According to DFT (PBEsol), MoReTe4 (space group P-6m2) has a N(E) within ~0.2 eV of E$_{F}$ of 0.634 states/eV per atom and a largest local spin magnetic moment μ$_{spin}$ of 0.077 μB.
At the DFT (PBE) level, ordered Cd$_{0.8}$Zn$_{0.2}$Te (space group Imm2, #44) shows a directionally averaged hole effective mass (harmonic mean) of 0.143 m_0.
According to HSE03, VF2 (space group P42/mnm) has a largest local spin magnetic moment μ$_{spin}$ of 2.731 μB.
According to LAK, Sn4Ge2SeTe5 (space group P3m1) (-1.5% biaxial strain in the (0001) plane) has a theoretical band gap of 0.20 eV.
Measurements on MoS2Se2W (alloy, P63/mmc) find an optical gap of 1.74 eV (nanostructure, UV-Vis absorbance). According to r2SCAN+D3(BJ), MoS$_{2}$Se$_{2}$W (space group P-6m2, #187) (+1% uniaxial strain along [1-100], other dimensions held) has a theoretical band gap of 0.48 eV.
According to PBE+U, C$_{2}$CaNiO$_{6}$ (space group R-3, #148) has an a-axis lattice constant of 4.835 angstrom and a lattice constant c of 16.10 angstrom.
At the DFT (PBEsol) level, YTlO$_{3}$ (yttrium thallium oxide) (space group R32, #155) shows a calculated density of 7.841 g/cm3, an average nearest-neighbor distance ⟨d$_{NN}$⟩ of 2.219 angstrom, an a-axis lattice constant of 5.720 angstrom, a lattice constant c of 15.30 angstrom and a mean Tl-site bond distance (CN = 6) of 2.305 angstrom.
At the RPBE+D3 level, Mg2Al2O5 (space group P-1) (remark: doubtful: it includes the strain energy of another functional's geometry) shows a ΔH$_{f}$ of -2.69 eV/atom.
At the revPBE level, GeSb$_{4}$SnTe$_{8}$ (space group P2/m, #10) shows a ΔH$_{f}$ of -0.04 eV/atom.
According to DFT (PBE), Co3S4 (space group Fd-3m) has a N(E) within ~0.4 eV of E$_{F}$ of 0.610 states/eV per atom.
At the DFT (PBE) level, Sc$_{2}$AlN$_{3}$ (scandium aluminum nitride) (space group P-3m1, #164) (remark: doubtful: it includes the strain energy of another functional's geometry) shows a ΔH$_{f}$ of -1.60 eV/atom.
According to DFT (PBE), MnMoN$_{2}$ (manganese molybdenum nitride) (space group P-6m2, #187) (on the lattice of WMoN2) has a N(E) within ~0.2 eV of E$_{F}$ of 0.734 states/eV per atom, a ⟨v$_{F}$⟩ of 1.663 10⁵ m/s, a degree of spin polarisation around E$_{F}$ of 23.55 % and a largest local spin magnetic moment μ$_{spin}$ of 3.221 μB.
At the DFT (r2SCAN) level, As$_{2}$In$_{3}$Sb (space group Cm, #8) shows a ΔH$_{f}$ of -0.32 eV/atom.
According to MACE-MPA-0 (machine-learned potential), SrPbHf2O6 (space group P4/mmm) has a ΔH$_{f}$ of -3.12 eV/atom.
According to AM05, ReO3-type tungsten(VI) oxide has a VRH shear modulus G of 130.7 GPa, a VRH-averaged elastic modulus E of 332.8 GPa, an E − E(P4/nmm) of 23.08 meV atom⁻¹, a Voigt-Reuss-Hill Poisson ratio ν$_{VRH}$ of 0.273 and a longitudinal wave velocity of the polycrystalline aggregate of 7.766 km/s.
When unstrained BN (P63/mmc) is measured, the volume is 9.04 Å³/atom (diffraction). According to DFT-LDA, hexagonal boron nitride (-1.2% biaxial strain in the (0001) plane) has a mean atomic volume of 8.5 Å^3/atom.